Within PBEsol, delta-WN (P-6m2) (-1.6% biaxial strain in the (0001) plane) is found to have a lattice constant a of 2.797 Å, a lattice constant c of 2.918 Å, a density of 16.61 g/cm³, a mean distance to the nearest neighbour of 2.177 Å, a shortest distance from W to its first shell of neighbours of 2.177 Å and a longest distance from W to its first shell of neighbours of 2.177 Å. Experiment gives unstrained WN (delta, hexagonal, P-6m2) a = 2.893, c = 2.826 Å. Experiment gives unstrained WN (hexagonal, P-6m2) a density of 15940 kg/m³.
Within PBEsol, MnP-type PdSn is found to have a volume of 19 Å³/atom. In experiments on it, the volume is 18.74 Å³/atom (diffraction).
Al6P5N (P31m, #157) (-1.2% isotropic strain within the (0001) plane) was studied in PBE, where its energy relative to the unstrained cell equals 3.528 meV/atom and its mean in-plane stress, positive in tension equals -2.557 GPa.
In2GaAsSb2 (P3m1, #156) (+2% uniaxial deformation along [1-100], cell otherwise fixed) was studied in PBE, where its lowest optical phonon at the zone centre (negative if imaginary) equals 33.92 cm⁻¹.
CoAgCu6 intermetallic (P4/mmm, #123) (-2% isotropic strain within the (001) plane) was studied in PBE, where its magnetic moment equals 0.1 μB/atom.
Within r2SCAN, SrAg2Ge2 (strontium silver germanide) (I4/mmm, #139) is found to have a density of 6.934 g/cm³, a mean distance to the nearest neighbour of 2.728 Å, a lattice constant a of 4.459 Å, a lattice constant c of 10.81 Å and a mean distance from the Ag site to its 4 nearest neighbours of 2.673 Å. As measured, SrAg2Ge2 (I4/mmm) has a = 4.45, c = 10.85 Å (ThCr2Si2 type).
Within r2SCAN, LiBiI4 (lithium bismuth iodide) (Imma, #74) (-1% isotropic strain within the (001) plane) is found to have a lattice constant a of 8.545 Å, a lattice constant b of 8.758 Å, a lattice constant c of 12.43 Å, a density of 5.165 g/cm³, a mean distance to the nearest neighbour of 3.035 Å and a shortest distance from Bi to its first shell of neighbours of 3.066 Å.
MnCo2Pd (P4mm) was studied in LDA (VWN), where its density of states within about 0.2 eV of the Fermi level equals 0.823 states/eV per atom, its mean Fermi velocity equals 2.809 10⁵ m/s, its spin polarisation near the Fermi level equals -41.54 % and its largest spin moment on one atom equals 3.416 μB.
MgZn2O3 (magnesium zinc oxide) (P-3m1, #164) (pressurized to 9 GPa) was studied in PBE+D4, where its lowest optical phonon at the zone centre (negative if imaginary) equals 128.5 cm⁻¹ and its mean electronic relative permittivity equals 4.377.
C14 Laves phase TiFe2 (P63/mmc) was studied in EAM (force field), where its volume equals 13 Å³/atom. Experiment gives it a volume of 13.00 Å³/atom (diffraction).
Within PBEsol, a free-standing 2D crystal of CuSn3O4 (copper tin oxide) (uniaxial strain of +3% in the sheet plane, transverse to the shortest primitive vector) is found to have a mean distance to the nearest neighbour of 2.053 Å, a height between the outermost atoms of 2.347 Å, a shortest distance from Cu to its first shell of neighbours of 1.937 Å, a longest distance from Cu to its first shell of neighbours of 1.937 Å and a transverse strain in the plane of -0.314 %.
Within LDA, TaZr4Ti3Si8 (tantalum zirconium titanium silicide) (Pm, #6) (remark: doubtful: it includes the strain energy of another functional's geometry) is found to have a formation energy of -0.9 eV/atom.
Within PBE, TiWN (titanium tungsten nitride) (P3m1, #156) (-3% uniaxial deformation along [0001]) is found to have a lattice constant a of 3.035 Å, a lattice constant c of 4.566 Å, a density of 11.21 g/cm³, a mean distance to the nearest neighbour of 2.088 Å, a shortest distance from Ti to its first shell of neighbours of 2.071 Å and a longest distance from Ti to its first shell of neighbours of 2.071 Å.
Ti3VO8 (titanium vanadium oxide) (Immm, #71) (+0.5% uniaxial deformation along [010]) was studied in PBE, where its volume equals 11 Å³/atom.
Within revTPSS, zirconium orthogermanate (I-4m2, #119) (remark: doubtful) is found to have a hole mass (harmonic mean over directions) of 5.186 m_e.
La3YO6 (lanthanum yttrium oxide) (P3m1, #156) (-2% uniaxial deformation along [1-100]) was studied in HSE06@PBE, where its calculated smallest direct gap equals 5.904 eV.
Pb4C3Ge (P-4m2, #115) (-1.5% isotropic strain within the (001) plane) was studied in revPBE+D3(BJ) (remark: doubtful), where its density of states within about 0.2 eV of the Fermi level equals 0.171 states/eV per atom and its energy relative to the unstrained cell equals 2.508 meV/atom.
Within PBE, ordered Ta1.5Nb0.5S5 (Pm, #6) is found to have a mean distance from the S site to its first shell of neighbours of 2.435 Å.
CuPt-ordered In2PAs (R3m) was studied in GFN1-xTB (tight binding), where its elastic constant C44 equals 16.86 GPa, its Poisson's ratio (Hill average) equals 0.354, its Vickers hardness (empirical estimate) equals 2.934 GPa, its longitudinal speed of sound in a polycrystal equals 4.102 km/s, its transverse speed of sound in a polycrystal equals 1.949 km/s and its elastic Debye temperature equals 217.0 K.
InAl2GaO6 (R3) (+2% biaxial strain in the (0001) plane) was studied in PBE, where its static dielectric constant equals 15.
ordered Si0.5Ge2.5N4 (Pm, #6) (+2% isotropic strain within the (001) plane) was studied in PET-OMAD-S (machine-learned potential), where its energy relative to the unstrained cell equals 10.31 meV/atom and its mean in-plane stress, positive in tension equals 6.704 GPa.
Within r2SCAN, PdNi3SiGe3 (Pm, #6) (remark: doubtful: it includes the strain energy of another functional's geometry) is found to have a formation energy of -0.3 eV/atom.
Within PW91, WZrS3Se (P3m1) is found to have a density of states within about 0.2 eV of the Fermi level of 0.279 states/eV per atom.
NaCl-type scandium monoantimonide (-1% uniaxial deformation along [001]) was studied in LDA, where its density of states within about 0.2 eV of the Fermi level equals 0.187 states/eV per atom, its mean Fermi velocity equals 6.999 10⁵ m/s, its energy relative to the unstrained cell equals 1.431 meV/atom and its uniaxial stress, positive in tension equals -1.865 GPa.